Simulation summary

LiCH₃O₃ [Pna2₁] (-1% equibiaxial strain in (001)) was studied in PBE+D3(BJ), where its calculated band-gap energy equals 5.21 eV.
MgZn2SSe2 [P-3m1] was studied in DFT-LDA, where its calculated band-gap energy equals 0.00 eV.
Within HSE03, Rb₆BiAs [P4/mmm] is found to have a calculated band-gap energy of 0.37 eV.
AlBN₂ [P3m1] (uniaxial strain ∥ [112̄0]: -3%) was studied in GW (G0W0@PBE), where its calculated band-gap energy equals 5.31 eV.
A sheet of Sn3PbS2Se2 (-1.5% biaxial strain in its plane) was studied in optB88-vdW, where its calculated band-gap energy equals 1.14 eV.
ordered Sn₀.₁₂₅Si₀.₈₇₅C [P3m1] was studied in GFN1-xTB (tight binding), where its calculated band-gap energy equals 1.85 eV.
Within r2SCAN meta-GGA, Al₂InGa₃N₃P₃ [P31m] is found to have a calculated band-gap energy of 0.00 eV.
Within GGA-PBEsol, a 2D form of calcium dichloride (uniaxial ΔL/L0 = +3% along the in-plane direction orthogonal to a shortest lattice vector) is found to have a calculated band-gap energy of 5.72 eV.
InGa₃Al₂N₆ [Cm] (uniaxial strain ∥ [010]: +1%) was studied in GGA-PBE, where its calculated band-gap energy equals 1.71 eV.
Within HSE06 hybrid DFT, LaLuN₂ [P4/mmm] (remark: doubtful: the step to a band edge, which was taken from another method's bands, may not hold here) is found to have a calculated band-gap energy of 0.00 eV.
Within GW (G0W0@LDA), ordered Ti₀.₅Zr₀.₅O₂ [Cmmm] is found to have a calculated band-gap energy of 3.60 eV. When Ti0.5Zr0.5O2 (alloy, Pbcn) is measured, the band gap is 3.65 eV (diffuse reflectance at room temperature).
Within AM05, VSnS₄ [Cmmm] is found to have a calculated band-gap energy of 0.00 eV.